Computed values

TiCrN$_2$ [P3m1] was studied in PET-OMat-S (machine-learned potential), where its isotropic aggregate V$_S$ equals 4.904 km/s and its Debye temperature Θ$_D$ from the average sound velocity equals 774.7 K.

ordered MoSe$_{0.75}$Te$_{1.25}$ [Pm] was studied in SCAN, where its near-Fermi-level density of states (DOS, window half-width ≈ 0.4 eV) equals 0.264 states/eV per atom.

Within GFN1-xTB (tight binding), Al$_4$NAs$_3$ [Pmm2] is found to have a G$_H$ of 30.29 GPa, an aggregate Young's modulus Y (VRH) of 79.32 GPa, a polycrystalline Poisson's ratio ν (Hill average) of 0.309, a H$_V$ (empirical estimate) of 4.574 GPa, a polycrystalline P-wave velocity of 5.330 km/s and an isotropic aggregate V$_S$ of 2.801 km/s.

ordered W$_{0.75}$Mo$_{0.25}$O$_3$ [Pmmm] (uniaxially strained by -0.5% along [100]) was studied in CHGNet 0.3.0 (machine-learned potential), where its strain energy E$_s$ equals 0.518 meV atom⁻¹ and its applied uniaxial stress (σ > 0 for tension) equals -2.336 GPa.

YIn2AlN4 [I4/mmm] was studied in MACE-MPA-0+D3(BJ) (machine-learned potential), where its average volume per atom equals 12.2 Å^3/atom.

Within PBE, Sr2HfZrO6 [P4/mbm] is found to have a configurational energy (I4/m ordering taken as zero) of -0.017 meV atom⁻¹.

Within PBE+D3(BJ), alpha-vanadium pentoxide is found to have an average volume per atom of 12.9 Å^3/atom. As measured, it has a volume of 12.91 Å³/atom (diffraction).

Li$_2$ZrMoO$_6$ [R$\bar{3}$] was studied in LDA, where its average volume per atom equals 10.5 Å^3/atom.

Sc2YAlN4 [P4/mmm] was studied in PET-OMat-S+D3(BJ) (machine-learned potential), where its E$_{form}$ equals -1.75 eV/atom.

Within revTPSS, spinel manganese chromite is found to have a maximum atom-resolved spin moment of 4.273 μB.

MgBrI [P3m1] (uniaxial strain ∥ [11$\bar{2}$0]: +1.6%, transverse dimensions constant) was studied in PBE+D3(BJ), where its strain energy E$_s$ equals 1.167 meV atom⁻¹ and its applied uniaxial stress (σ > 0 for tension) equals 0.827 GPa.

Sr2HfTiO6 [P4/mmm] (at 3 GPa) was studied in r2SCAN, where its lattice parameter along the a axis equals 4.006 Å, its c-axis lattice parameter equals 7.949 Å, its D$_{calc}$ equals 6.478 g/cm3, its nearest-neighbor distance averaged over all atoms equals 2.127 Å, its shortest Hf–neighbor distance in the first coordination shell equals 2.003 Å and its largest Hf–ligand distance in the first coordination shell equals 2.062 Å.

Within PBEsol, Ca$_2$Pb$_3$Ge$_3$ [P$\bar{4}$m2] is found to have a near-Fermi-level density of states (DOS, window half-width ≈ 0.2 eV) of 0.358 states/eV per atom.

MgCoO2 [P3m1] was studied in PBE (remark: not the ground state), where its wavenumber of the lowest-lying optical phonon at the Brillouin zone centre (negative if imaginary) equals 122.9 cm⁻¹.

ZrHfO4 [P21/c] was studied in MACE-MPA-0+D3(BJ) (machine-learned potential), where its E$_{form}$ equals -3.64 eV/atom.

ordered AlP$_{0.75}$As$_{0.25}$ [Amm2] was studied in r2SCAN+D4, where its E$_{form}$ equals -0.70 eV/atom.

CrN [P-6m2] was studied in PBEsol, where its near-Fermi-level density of states (DOS, window half-width ≈ 0.2 eV) equals 0.698 states/eV per atom and its average electron speed at the Fermi level equals 3.342 10⁵ m/s.

InBAsSb [P3m1] was studied in r2SCAN, where its average volume per atom equals 23.0 Å^3/atom.

HfS2 [P42/nmc] was studied in HSE06@PBE, where its calculated band gap E$_g$ equals 1.63 eV. In experiments on HfS2 (P-3m1), the band gap is 2.02 eV (300 K, transmittance and thermoreflectance).

GeZrO3 [Amm2] (on the lattice of GeSnO3) was studied in HSE06@PBE, where its calculated minimum direct band gap equals 4.138 eV.

Within r2SCAN, LiAgAu$_2$Cl$_8$ [P$\bar{1}$] (remark: doubtful: it includes the strain energy of another functional's geometry) is found to have an E$_{form}$ of -0.75 eV/atom.

LiAuTe [Fddd] was studied in PBE+D3(BJ), where its wavenumber of the lowest-lying optical phonon at the Brillouin zone centre (negative if imaginary) equals -37.87 cm⁻¹.

Within LAK, wurtzite boron arsenide [P6$_3$mc] is found to have an average volume per atom of 14.1 Å^3/atom. In experiments on BAs (F-43m), the volume is 13.63 Å³/atom (diffraction).

Hg$_3$Se$_2$Te [Imm2] was studied in SevenNet-l3i5 (machine-learned potential), where its K$_0$ equals 40 GPa.

Within r2SCAN, scandium aluminate [P4/mbm] is found to have an average volume per atom of 9.4 Å^3/atom. As measured, ScAlO3 (Pnma) has a volume of 9.30 Å³/atom (diffraction).

Within TPSS, CaPbZr2O6 [Amm2] is found to have a calculated minimum direct band gap of 3.461 eV.

Within PET-OMat-S+D3(BJ) (machine-learned potential), In4TeSeS2 [P3m1, no. 156] (remark: without LO-TO splitting) is found to have a highest phonon wavenumber at q = 0 (without LO–TO splitting) of 259 cm⁻¹.

Within PBE+D3(BJ), Zr2TiMoSe8 [P2/m] (-4.5% uniaxial strain along [010], other dimensions held) is found to have a calculated band gap E$_g$ of 0.00 eV.

Within r2SCAN, zinc-blende iron mononitride [F$\bar{4}$3m] (uniaxially strained by -1.6% along [110]) is found to have a calculated band gap E$_g$ of 0.00 eV.

Sr2FeOsO6 [P4/mmm] (P4/mmm order with 33% unlike pairs) was studied in r2SCAN (remark: doubtful: it includes the strain energy of another functional's geometry), where its configurational energy (Fm$\bar{3}$m ordering taken as zero) equals 44.74 meV atom⁻¹.

Within SevenNet-l3i5 (machine-learned potential), sodium thioarsenate [P$\bar{4}$2$_1$c] is found to have an E$_{form}$ of -0.77 eV/atom.

Within PBE, Hf2TiC2N [P3m1] is found to have an E$_{form}$ of -1.24 eV/atom.